TaMn3Rh4 in P4/mmm by r2SCAN → real dielectric function ε<sub>1</sub>(633 nm) 0.00, imaginary part of the relative permittivity at 633 nm 28
K3La3TiS8 in R-3m by r²SCAN+rVV10 → mean Bader charge on potassium atoms 0.81 e, mean Bader charge on lanthanum atoms 1.91 e, mean Bader charge on titanium atoms 1.93 e, mean Bader charge on sulfur atoms -1.26 e
La<sub>2</sub>Pd<sub>5</sub>Pt in Pbam, orthorhombic by r2SCAN → lanthanum 5d occupation number per atom 2.2, mean energy of the filled lanthanum 5d states measured from the Fermi level -3.05 eV, lanthanum 4f occupation number per atom 0.3, mean energy of the filled lanthanum 4f states measured from the Fermi level -2.42 eV, palladium 4d occupation number per atom 9.3, mean energy of the filled palladium 4d states measured from the Fermi level -2.64 eV
C<sub>20</sub>H<sub>13</sub>ClO<sub>2</sub>S in P-1, triclinic by r²SCAN+rVV10 → convex hull distance ΔE<sub>hull</sub> 246 meV/atom, atomisation energy per atom 5.30 eV/atom, D<sub>calc</sub> 1.55 g/cm^3
YPd<sub>2</sub>Ag in Fm-3m, cubic by r2SCAN → yttrium 4d occupation number per atom 1.9, mean energy of the filled yttrium 4d states measured from the Fermi level -2.96 eV, palladium 4d occupation number per atom 9.4, mean energy of the filled palladium 4d states measured from the Fermi level -2.98 eV, silver 4d occupation number per atom 9.8, mean energy of the filled silver 4d states measured from the Fermi level -4.79 eV
KLiMgS<sub>2</sub> in C2/m, monoclinic by r2SCAN → atomic volume 23.7 Å3/atom
SrThN<sub>2</sub> in R-3m, rhombohedral by r²SCAN shifted to the HSE06 gap + spin-orbit coupling → computed absorption onset energy minus bandgap 0.06 eV, photon energy hν at the 10 per micron onset of direct absorption 2.64 eV, α<sub>direct</sub> at λ = 589 nm 3.7 per μm, ideal solar cell efficiency η (thickness L = 0.5 μm, direct absorption) 27.1 %
Li<sub>2</sub>AcNpF<sub>8</sub> in I-4, tetragonal by r²SCAN shifted to the HSE06 gap → photon energy hν at the 1 per micron onset of direct absorption 4.15 eV, computed absorption onset energy minus bandgap 0.08 eV, photon energy hν at the 10 per micron onset of direct absorption 5.88 eV, α<sub>direct</sub> at λ = 589 nm 0.00 per μm, ideal solar cell efficiency η (thickness L = 0.5 μm, direct absorption) 0.0 %
Fe<sub>3</sub>Ni<sub>7</sub> in C2/m, monoclinic by r2SCAN → formation energy per atom -0.11 eV/atom
AgCuPtF<sub>6</sub> in P4<sub>2</sub>nm, tetragonal by HSE06 → computed minimum direct energy gap 1.35 eV, computed fundamental gap including spin–orbit effects 1.36 eV, computed minimum direct band gap with spin-orbit coupling 1.38 eV
LaTe (lanthanum monotelluride) in P6<sub>3</sub>/mmc, hexagonal by r²SCAN+rVV10 → unscreened plasma energy of the conduction electrons 3.09 eV, minimum unscreened ħω_p over polarizations 2.59 eV, lowest plasmon energy ħω_pl 14.19 eV, solar absorptance at zero transmittance 61 %, T<sub>vis</sub> of a 10 nm film 74 %, hyperbolic bandwidth 0.00 eV
cubic perovskite RbUO<sub>3</sub> by r²SCAN+U → largest sphere-integrated spin magnetisation 0.94 Bohr magnetons [measured: ordered moment = 0.2 μB (for U, roughly, at a low temperature, by neutron diffraction, on a powder)]
K<sub>2</sub>TlTiCl<sub>6</sub> in P-1, triclinic by r²SCAN+U+rVV10 → effective density of states at the valence band edge at 300 K 3e+20 cm^-3, energy separation to the next valence band of the same spin 1.05 eV, separation of the valence-band edges of the two spin channels 1.11 eV
PaRuAsH in P4/nmm, tetragonal by r2SCAN → mean interband ε″ (800–2500 nm) 23
NiCuGa<sub>6</sub> in Cmmm, orthorhombic by r2SCAN → spectral reflectance R(λ) at 450 nm 71 %, spectral reflectance R(λ) at 550 nm 70 %, spectral reflectance R(λ) at 633 nm 67 %, spectral reflectance R(λ) at 650 nm 66 %
Cs<sub>3</sub>WF<sub>7</sub> in P4/mbm, tetragonal by r²SCAN+U → mean Bader charge on cesium atoms 0.93 e, mean Bader charge on tungsten atoms 2.72 e, mean Bader charge on fluorine atoms -0.79 e
Cs<sub>2</sub>BaNb<sub>2</sub>O<sub>7</sub> in C2/m, monoclinic by r2SCAN → energy offset between the first and second valence bands 0.00 eV
LaPTe in Pnma, orthorhombic by r²SCAN+rVV10 → zz component of the P electric-field-gradient tensor in its principal axis system -12.6 ×10²¹ V/m², asymmetry parameter η of the P EFG tensor 0.61
K<sub>3</sub>CePu<sub>2</sub>O<sub>9</sub> in Cm, monoclinic by r²SCAN shifted to the HSE06 gap → computed absorption onset energy minus bandgap 0.01 eV, photon energy hν at the 10 per micron onset of direct absorption 2.18 eV, α<sub>direct</sub> at λ = 589 nm 0.00 per μm, ideal solar cell efficiency η (thickness L = 0.5 μm, direct absorption) 19.2 %
MgCd<sub>2</sub>O<sub>3</sub> in Cc, monoclinic by r2SCAN → electron band mass 0.23 m0
RuMo<sub>2</sub>Se<sub>4</sub> in P-1, triclinic by r2SCAN → zz component of the Ru electric-field-gradient tensor in its principal axis system 3.96 ×10²¹ V/m², asymmetry parameter η of the Ru EFG tensor 0.93, magnitude of C<sub>Q</sub>(Ru) 44.0 MHz, max. NQR freq. (Ru) 11.8 MHz
BaBiO3 in R3 by r2SCAN → electron band mass 2.80 m0
LaZn<sub>2</sub>Sn<sub>2</sub> in I4/mmm, tetragonal by r2SCAN → formation energy per atom -0.39 eV/atom
La2Ir4ZnGe3 in P-4m2 by r2SCAN → computed fundamental gap including spin–orbit effects 0.00 eV